Measurements on unstrained PtS2 (P-3m1) find a volume of 18.26 Å³/atom (diffraction). We ran PET-MAD-S 1.6+D3(BJ) (machine-learned potential) on PtS2 in P-3m1 (-0.8% biaxial strain in the (0001) plane) (remark: doubtful: it relaxed to a cell whose proportions differ from the given one's by over 8%) and found that its volume per atom is 18 Å³/atom.